[DFT-r2SCAN] Au4CuBi4 [I-42m]: density of electronic states g(E) within roughly 0.2 eV on either side of the Fermi level = 0.460 states/eV per atom
[DFT (LDA)] dry ice (CO2), P = 1.5 GPa (remark: doubtful): hole effective mass m_h* harmonically averaged over directions = 4.151 m_0
[PBEsol+U] Se5Ti [Cmcm], +1.2% isotropic strain within the (010) plane: calculated VBM–CBM gap = 0.0 eV
[DFT-HSE06] ordered Cs0.75Na0.25Te [Immm], uniaxial strain ∥ [001]: +1.6%: calculated VBM–CBM gap = 1.1 eV
[DFT (LDA)] CoFePdPt [Pmmm]: net spin moment = 1.3 μB per atom
[MACE-MPA-0 (machine-learned potential)] CdSe2Sn4Te3 [R3m]: wavenumber of the lowest-lying optical phonon at the Brillouin zone centre (negative if imaginary) = 30.05 cm⁻¹
[DFT-r2SCAN] Pt4SiGe3 [Pm], -2% biaxial strain in the (100) plane: volume per atom = 16 A^3/atom
[PET-MAD-S 1.6 (machine-learned potential)] CuAg3Cd2Ge2S2Te6 [P1], at 4 GPa: volume per atom = 26 A^3/atom
[SCAN] AsBeK4P [R3m] (remark: doubtful): hole effective mass m_h* harmonically averaged over directions = 2.712 m_0
[DFT-r2SCAN] NNbTa [Cm], -1.5% isotropic strain within the (001) plane (remark: doubtful): strain energy per atom = 8.818 meV per atom
[WC] AlC2InV4 [P-6m2], P = 6 GPa: calculated VBM–CBM gap = 0.0 eV
[DFT-PBEsol] FeCo3Au3 [Cm]: volume per atom = 14 A^3/atom
[rev-vdW-DF2] WTa3Te8 [P-6m2], at 4 GPa: volume per atom = 24 A^3/atom
[optB88-vdW] AlIn2P2Sb [P-3m1]: volume per atom = 23 A^3/atom
[DFT-PBEsol] Ca8Mg6AlCd [Cmmm]: volume per atom = 29 A^3/atom
[DFT-r2SCAN] IrNi5 [P-62m], -0.75% isotropic strain within the (0001) plane (remark: doubtful): volume per atom = 11 A^3/atom
[DFT (LDA)] rock-salt NaCl [Fm-3m], +1.5% biaxial strain in the (110) plane: volume per atom = 21 A^3/atom; vs experiment: unstrained NaCl (Fm-3m): volume 22.19 Å³/atom (diffraction)
[PET-OMat-S (machine-learned potential)] Ga3InP2Sb2 [Cc]: longitudinal sound speed in the polycrystalline material = 4.341 km/s, transverse elastic wave velocity in the polycrystal = 2.481 km/s, Debye temperature Θ_D from the average sound velocity = 274.4 K
[DFT-r2SCAN] BrNaO2 [C2/c]: m_e* = 0.73 m_0
[r²SCAN+rVV10] C7H8N4Se [P2_1]: calculated VBM–CBM gap = 2.4 eV
[DFT-PBEsol] C4N8SiSn [P-43m]: calculated direct band gap = 3.845 eV
[DFT-PBEsol] Bi2CoHf3Zr3 [P-62m]: density of electronic states g(E) within roughly 0.2 eV on either side of the Fermi level = 0.740 states/eV per atom
[optB86b-vdW] Ba2Pd6SiAs [R-3m]: density of electronic states g(E) within roughly 0.2 eV on either side of the Fermi level = 0.414 states/eV per atom
[PBEsol+DMFT] Nb3NiO8 [Cm]: maximum dynamically screened moment of a d shell in the paramagnetic state = 1.874 μB, largest instantaneous d-electron local moment = 1.915 μB
[PBEsol+DMFT] Cr3Hf2N6Nb [P3m1], P = 2.5 GPa: calculated VBM–CBM gap = 0.0 eV
[DFT-r2SCAN] Hf2CoIn [P4/mmm], spins ferromagnetic (remark: doubtful: it includes the strain energy of another functional's geometry): enthalpy of formation = -0.3 eV per atom
[HSE06@PBE] In2AlN3 [Cm]: calculated VBM–CBM gap = 1.6 eV
[DFT-r2SCAN] Lu2MgS3 [P-3m1]: volume per atom = 19 A^3/atom
[DFT-r2SCAN] Lu6Se5 [C2/m]: smallest first-neighbour distance of lutetium = 2.780 Å, maximum first-shell bond length around lutetium = 2.912 Å
[DFT (LDA)] Cl4H2Sn2 [P2_1/c], P = 2 GPa: hole effective mass m_h* harmonically averaged over directions = 1.164 m_0
[GW (G0W0 from r²SCAN)] cyclododecasulfur (S): calculated VBM–CBM gap = 3.7 eV; vs experiment: S (native sulfur, Fddd): band gap 2.6 eV (approximate)
[DFT (LDA)] CdBi2S4 [R-3m]: bulk modulus K = 63 GPa